First-principles data

| crystal | symmetry | theory | remark | calculated energy gap [eV] | measured |
|---|---|---|---|---|---|
| Na2PdAs2 | Cmcm, #63 | HSE06 hybrid DFT | - | 0.9 | - |
| CsBaBr3 | Pnma | HSE06 hybrid DFT | - | 5.9 | - |
| alpha-K2ZnBr4 | - | HSE06 hybrid DFT | - | 5.0 | - |
| CuPt6S14 | P-1, #2 | r2SCAN meta-GGA | - | 0.1 | - |
| Ba2ZrSnO6 | Fm-3m, #225 | r2SCAN meta-GGA | - | 4.8 | BaZr0.5Sn0.5O3 (alloy, Pm-3m): band gap = 4.2 eV (UV-vis diffuse reflectance at room temperature) |
| Cu2RhIrO4 | R-3m, #166 | HSE06 hybrid DFT | - | 2.1 | - |
| YZrSi2 | Pmmn, #59 | r2SCAN meta-GGA | - | 0.0 | - |
| CaZn3C2O8 | P21/m, #11 | r2SCAN meta-GGA | - | 3.5 | - |
| Na3TaTe4 | P-43m, #215 | r2SCAN+rVV10 | - | 2.2 | - |
| Ba2Bi2O5 | Pbam, #55 | HSE06 hybrid DFT | - | 1.6 | - |
| ThAl4C4 | I4/m | HSE06 hybrid DFT | - | 0.4 | - |
| YGaGeO5 | Pbam | an optimally tuned hybrid with spin-orbit coupling | - | 6.3 | - |
| β-GaSe | - | HSE06+D3 | - | 1.8 | band gap = 2.0 eV |
| rock-salt TmN | - | HSE06 hybrid DFT | 4f levels left out | 1.0 | - |
| CsAlSiO4 | F-43m | HSE06 hybrid DFT | - | 6.5 | - |
| In2GaAlO6 | P-6m2, #187 | r2SCAN+rVV10 | - | 2.5 | - |